First-principles data

rSCAN gives a (1 1 1) slab of vacancy-ordered double perovskite SnRb2Br6 (Fm-3m, cubic) (12.3-Å-thick slab) a valence band maximum below the vacuum level of 6.69 eV.

DFT-PBE predicts that a (10-10) slab of LiCaAs (P-62m, hexagonal) (6.2-Å-thick slab) has a valence band maximum below the vacuum level of 3.11 eV.

revTPSS gives a (0001) slab of akimotoite (MgSiO3) (R-3, rhombohedral) (18.3-Å-thick slab) a valence band maximum below the vacuum level of 4.88 eV.

rev-vdW-DF2 gives a two-dimensional (2D) nanosheet of GeSb2Te4 (R3m, rhombohedral) (number of layers: 1) (remark: doubtful) a valence band maximum below the vacuum level of 5.32 eV.

HSE06@PBE predicts that a (11-20) slab of YBiO3 (P3m1, trigonal) (5.6-Å-thick slab) has a valence band maximum below the vacuum level of 5.11 eV.

WC predicts that a (0 0 1) slab of t-NbLaO4 (8.6-Å-thick slab) has a valence band maximum below the vacuum level of 6.70 eV.

r2SCAN+rVV10 predicts that a two-dimensional (2D) nanosheet of WSeTe (Imm2, orthorhombic) (2L) has a valence band maximum below the vacuum level of 4.95 eV.

HSE06@PBE predicts that the (10-11) surface of Li2SnN2 (P-3m1) (10.0 Å film) has a valence band maximum below the vacuum level of 3.95 eV.

vdW-DF-cx gives a (11-20) slab of AlInO3 (R3c, rhombohedral) (7.7-Å-thick slab) a valence band maximum below the vacuum level of 6.63 eV.

r2SCAN+rVV10 gives V_O⁰ in a sheet of H2MnO2 (35-atom simulation cell) (remark: not the ground state; doubtful) a valence band maximum below the vacuum level of 2.25 eV.

DFT-PBEsol predicts that the (11-20) surface of GaAlPSb (P3m1) (6.1 Å film) has a valence band maximum below the vacuum level of 5.06 eV.

DFT-PBEsol predicts that the (11-20) surface of LaYO3 (P3m1) (5.7 Å film) has a valence band maximum below the vacuum level of 3.89 eV.

DFT (LDA) gives a two-dimensional (2D) nanosheet of Ga5InSe6 (Cm, monoclinic) (number of layers: 1) (remark: doubtful) a valence band maximum below the vacuum level of 5.85 eV.

DFT-PBE predicts that a slab cut parallel to the (10-11) plane of Te (~10 Å thick, outermost Te replaced by S) has a valence band maximum below the vacuum level of 5.38 eV.

revPBE gives the (110) surface of rutile HfO2 (P42/mnm) (6.9 Å film) a valence band maximum below the vacuum level of 7.29 eV.

rev-vdW-DF2 gives a two-dimensional (2D) nanosheet of BiSrS2F (P4/nmm, tetragonal) (number of layers: 1) a valence band maximum below the vacuum level of 5.39 eV.

HSE06@PBE predicts that a (10-10) slab of SnMg2S3 (P-3m1, trigonal) (16.4-Å-thick slab) has a valence band maximum below the vacuum level of 4.39 eV.

DFT-PBEsol gives a (1 0 0) slab of SnGeSi (Imm2, orthorhombic) (H-capped slab of thickness 8.2 Å) a valence band maximum below the vacuum level of 4.46 eV.

DFT-PBEsol predicts that a (0 1 0) slab of ordered Ge0.5Si0.5O2 (Pc, monoclinic) (14.1-Å-thick slab) has a valence band maximum below the vacuum level of 7.97 eV.

HSE06@PBE predicts that a two-dimensional (2D) nanosheet of α-GeS (number of layers: 1) has a valence band maximum below the vacuum level of 5.32 eV. Experimentally, GeS (orthorhombic (GeS-type, Pnma)) has an ionisation energy of 5.7 eV (photoemission).

DFT-PBEsol predicts that the (11-20) surface of MgZn3O4 (P3m1) (6.5 Å film) has a valence band maximum below the vacuum level of 5.92 eV.

DFT-PBE predicts that a (0 0 1) slab of alpha-PbO2-type SnO2 (7.9-Å-thick slab) has a valence band maximum below the vacuum level of 7.25 eV. As measured, SnO2 (rutile, P42/mnm) has an ionisation energy of 8.5 eV.

HSE06@PBE gives a (1 0 0) slab of Al3P2As (I-4m2, tetragonal) (7.9-Å-thick slab) a valence band maximum below the vacuum level of 6.02 eV.

DFT-PBEsol predicts that a (1 0 0) slab of tetragonal HfSrO3 (I4/mcm, tetragonal) (5.7-Å-thick slab) has a valence band maximum below the vacuum level of 5.32 eV.

DFT (LDA) gives a (0 0 1) slab of PdTe2 (Pa-3, cubic) (6.6-Å-thick slab) a valence band maximum below the vacuum level of 5.14 eV.

HSE06@PBE predicts that a (0 0 1) slab of In2O3 (C2/c, monoclinic) (7.9-Å-thick slab) has a valence band maximum below the vacuum level of 7.63 eV. Measurements on In2O3 (Ia-3) find an ionisation energy of 8.15 eV.

PBE+D3(BJ) gives a (1 0 0) slab of tetragonal GeO2 (11.2-Å-thick slab) a valence band maximum below the vacuum level of 8.32 eV.

rVV10 gives a two-dimensional (2D) nanosheet of ordered Al0.25In0.75Se (P1, triclinic) (2L) (remark: doubtful) a valence band maximum below the vacuum level of 5.52 eV.

DFT-PBEsol predicts that a two-dimensional (2D) nanosheet of ordered W0.5Mo0.5SSe (at an in-plane biaxial strain of +2.25%) has a valence band maximum below the vacuum level of 5.54 eV.

DFT (r2SCAN) predicts that a two-dimensional (2D) nanosheet of CrSiTe3 (R-3, rhombohedral) (2L) has a valence band maximum below the vacuum level of 5.20 eV.

revPBE predicts that a (1 0 0) slab of CuNaSe (P4/nmm, tetragonal) (4.0-Å-thick slab) has a valence band maximum below the vacuum level of 2.52 eV.

HSE06@PBE gives a (1 1 0) slab of ZB GaAs (4.1-Å-thick slab) a valence band maximum below the vacuum level of 5.63 eV. As measured, it has an ionisation energy of 5.47 eV (single crystal, (110) face, cleaved surface, photoelectric yield spectra).